Calculated properties

BiCuBa2O6 in I4/mmm was studied in HSE12s, where its calculated maximum bandgap in the neighbourhood of the Fermi energy equals 1.167 eV and its calculated HOMO-LUMO energy gap ΔE_HL equals 1.167 eV.
Mg substituting for Al in Al2Ru in I4/mmm (1 of 18 replaced) was studied in HSE06, where its calculated maximum bandgap in the neighbourhood of the Fermi energy equals 0.362 eV and its calculated HOMO-LUMO energy gap ΔE_HL equals 0.000 eV. Experiment gives undoped Al2Ru (Fddd) a band gap of 0.3 eV (polycrystal, 95% dense, Arrhenius fit of resistivity above 500 K).
S substituting for Br (2-fold site) in caesium tribromide in R-3m (1 of 24 replaced) was studied in PBE0-1/3 (remark: doubtful), where its calculated maximum bandgap in the neighbourhood of the Fermi energy equals 2.965 eV and its calculated HOMO-LUMO energy gap ΔE_HL equals 2.965 eV.
zirconium trisulphide in P21/m was studied in M05, where its calculated maximum bandgap in the neighbourhood of the Fermi energy equals 2.807 eV and its calculated HOMO-LUMO energy gap ΔE_HL equals 2.807 eV. Experimentally, it has a band gap of 2.0 eV (roughly, at an unstated temperature).
Within PBEsol, a neutral S antisite on the Se site in Ga2SSe2 in I41md (calculated in a cell of 50 atoms) is found to have a calculated maximum bandgap in the neighbourhood of the Fermi energy of 1.767 eV and a calculated HOMO-LUMO energy gap ΔE_HL of 1.767 eV.
Within DD-RSH-CAM, La4Y2O9 in Cm is found to have a calculated maximum bandgap in the neighbourhood of the Fermi energy of 6.518 eV and a calculated HOMO-LUMO energy gap ΔE_HL of 6.518 eV.
chalcopyrite CuBSe2 was studied in r2SCANh, where its calculated maximum bandgap in the neighbourhood of the Fermi energy equals 2.332 eV and its calculated HOMO-LUMO energy gap ΔE_HL equals 2.332 eV.
Within HSE06, HfIn2MgO6 in R3 is found to have a calculated maximum bandgap in the neighbourhood of the Fermi energy of 4.181 eV and a calculated HOMO-LUMO energy gap ΔE_HL of 4.181 eV.
Ga2CuLiSe4 in I-42m was studied in HSE06, where its calculated maximum bandgap in the neighbourhood of the Fermi energy equals 1.599 eV and its calculated HOMO-LUMO energy gap ΔE_HL equals 1.599 eV.
Te substituting for I (site 1 of 2) in caesium chromium triiodide in Pbcn (1 of 24 replaced) was studied in HSE06 (remark: doubtful), where its calculated maximum bandgap in the neighbourhood of the Fermi energy equals 0.542 eV.
Within HSE06, Bi substituting for Pb (site 2 of 2) in plumbous oxide in P212121 (1 of 16 replaced) is found to have a calculated maximum bandgap in the neighbourhood of the Fermi energy of 2.629 eV and a calculated HOMO-LUMO energy gap ΔE_HL of 0.000 eV. When undoped PbO (α, P4/nmm) is measured, the band gap is 1.96 eV (direct).
Ge substituting for Bi in Bi2MnS4 in I41/amd (1 of 8 replaced) was studied in HSE06, where its calculated maximum bandgap in the neighbourhood of the Fermi energy equals 0.922 eV, its calculated HOMO-LUMO energy gap ΔE_HL equals 0.227 eV, its net spin magnetization integrated over the cell equals 0.999 μ_B and its largest atomic spin magnetic moment equals 4.383 μ_B.
Ni substituting for Ag in AgTaCl6 in R-3 (1 in 4) was studied in HSE06, where its calculated maximum bandgap in the neighbourhood of the Fermi energy equals 2.822 eV, its calculated HOMO-LUMO energy gap ΔE_HL equals 0.000 eV, its net spin magnetization integrated over the cell equals 1 μ_B and its largest atomic spin magnetic moment equals 1.630 μ_B.
Within r2SCAN, Sn substituting for B in magnesium boronitride in P4/mmm (1 of 4 replaced) is found to have a calculated maximum bandgap in the neighbourhood of the Fermi energy of 0.456 eV and a calculated HOMO-LUMO energy gap ΔE_HL of 0.000 eV.
A neutral O-site vacancy (next to 1 Nb and 1 W) in W2NbVO10 in P4mm (calculated in a cell of 28 atoms) was studied in HSE06, where its calculated maximum bandgap in the neighbourhood of the Fermi energy equals 1.333 eV, its calculated HOMO-LUMO energy gap ΔE_HL equals 0.740 eV, its net spin magnetization integrated over the cell equals 2 μ_B and its largest atomic spin magnetic moment equals 0.754 μ_B.
ZrHf2SiC4 in P3m1 was studied in HSE06, where its calculated maximum bandgap in the neighbourhood of the Fermi energy equals 1.780 eV and its calculated HOMO-LUMO energy gap ΔE_HL equals 1.780 eV.